[r2SCAN] MgZnSe2 (R-3m, no. 166): cell volume per atom = 19.7 Å3/atom
[PBEsol] KInO2 (Pna21, no. 33) (remark: without LO-TO splitting): highest phonon wavenumber at q = 0 (without LO–TO splitting) = 629 cm^-1
[rev-vdW-DF2] Sn4SiGe3 (Pmm2, no. 25): cell volume per atom = 29.8 Å3/atom
[LAK] CaMgNi4 (F-43m, no. 216): calculated electronic band gap = 0.00 eV
[TM] L10 MnPd (P4/mmm, no. 123), -1.5% [110] uniaxial strain: density of states within about 0.4 eV of the Fermi energy = 0.525 states/eV per atom, max. atomic spin moment ms = 3.883 Bohr magnetons, E_strained − E_unstrained = 1.896 meV/atom, uniaxial tensile stress (negative in compression) = -2.865 GPa; vs measured: unstrained MnPd (CuAuI type, P4/mmm): ordered moment 4.4 μB (for Mn, 298 K, neutron diffraction)
[PBEsol] LaNbS4 (I41/a): cell volume per atom = 24.0 Å3/atom
[optB88-vdW] RbClF6 (R-3m): bulk elastic modulus = 37 GPa
[TPSS] HfZrInGa (P4mm, no. 99): E_f = -0.42 eV per atom
[PBEsol] chalcopyrite CuBSe2 (I-42d): static dielectric constant κ = 10.8
[BEEF-vdW] NaMgSb (F-43m, no. 216) (remark: without LO-TO splitting): highest phonon wavenumber at q = 0 (without LO–TO splitting) = 193 cm^-1
[PBEsol] SrCrGe (P4/nmm, no. 129) (remark: not the ground state): net magnetization = 0.98 μ_B/atom
[rVV10] LiMn3S4F2 (P-3m1, no. 164): net magnetization = 1.19 μ_B/atom
[HSE06+BSE] TeO2F2 (P4/mmm, no. 123): binding energy of the lowest Q = 0 exciton = 1.456 eV, energy of the lowest optically active exciton = 2.237 eV
[PBEsol] CuInGeO4 (I-4): cell volume per atom = 14.5 Å3/atom
[HSE06+D3(BJ)] WSTe (P-6m2): calculated minimum vertical band gap = 0.533 eV
[PET-OMat-S (machine-learned potential)] CoPb2 (I4/mcm): elastic stiffness c44 = 17.54 GPa, max. Γ phonon freq. (computed cell) = 126.0 cm^-1, Poisson's ratio νH in the Hill approximation = 0.298, aggregate compressional wave velocity VP = 2.550 km/s, transverse sound velocity vt of the polycrystalline aggregate = 1.369 km/s, elastic Debye temperature θD = 162.9 K
[r2SCAN] GdIr2Ga2 (I4/mmm), -1% uniaxial strain along [001]: density of states within about 0.2 eV of the Fermi energy = 0.441 states/eV per atom, spin polarisation of the electronic states near the Fermi level = -13.73 %, max. atomic spin moment ms = 7.160 Bohr magnetons, E_strained − E_unstrained = 0.885 meV/atom, uniaxial tensile stress (negative in compression) = -1.594 GPa
[r2SCAN] Mo2Ni (I4/mcm), on the lattice of Ta2Ni: density of states within about 0.2 eV of the Fermi energy = 1.016 states/eV per atom
[HSE06] AgCu5 (P4/mmm, no. 123), +1.5% [110] uniaxial strain: calculated electronic band gap = 0.00 eV
[LDA] Mg5Se4Te (R3m, no. 160): E_f = -1.09 eV per atom
[MACE-MPA-0 (machine-learned potential)] Hf2GaN (R3m, no. 160): elastic stiffness c44 = 86.08 GPa, Poisson's ratio νH in the Hill approximation = 0.270, aggregate compressional wave velocity VP = 4.556 km/s, transverse sound velocity vt of the polycrystalline aggregate = 2.558 km/s, elastic Debye temperature θD = 339.2 K
[r²SCAN+SOC] Ag2ZnGeS4 (I-42m, no. 121): electron effective mass m* = 0.18 m_e
[HSE06] CaInP (P3m1, no. 156) (remark: doubtful: it includes the strain energy of another functional's geometry): E_f = -0.72 eV per atom
[r2SCAN] Cu2AuIn (P4/mmm): D_calc = 11.89 g/cm3, average nearest-neighbor distance ⟨dNN⟩ = 2.738 Å, unit-cell edge length a = 4.126 Å, c lattice constant = 3.600 Å, average Cu-site bond length (12 nearest neighbors) = 2.798 Å
[PET-OMAD-S (machine-learned potential)] CdGaSbTe (R3m, no. 160) (remark: without LO-TO splitting): highest phonon wavenumber at q = 0 (without LO–TO splitting) = 204 cm^-1
[PET-MAD-S 1.6 (machine-learned potential)] NbAs (I41md), +1.8% shear strain between [100] and [001]: E_strained − E_unstrained = 1.513 meV/atom, shear stress = 1.606 GPa
[vdW-DF3-opt1] LiIrS2 (R-3m, no. 166): cell volume per atom = 15.8 Å3/atom
[r2SCAN] Cu6GaGe (P-6m2, no. 187): ρ(300 K) = 6.8 μΩ-cm
[r2SCAN] B2 PdCu (Pm-3m): cell volume per atom = 13.2 Å3/atom; vs measured: volume 13.34 Å³/atom (diffraction)
[HSE06] Al2S3 (aluminum sulfide) (Cc, no. 9): calculated electronic band gap = 4.03 eV; vs measured: Al2S3 (P61): band gap 4.1 eV
[r²SCAN+D4] InGaAlN3 (Pmm2, no. 25) (remark: doubtful: it includes the strain energy of another functional's geometry): E_f = -0.83 eV per atom
[OFR2] NbRhZn (I4mm, no. 107): E_f = -0.30 eV per atom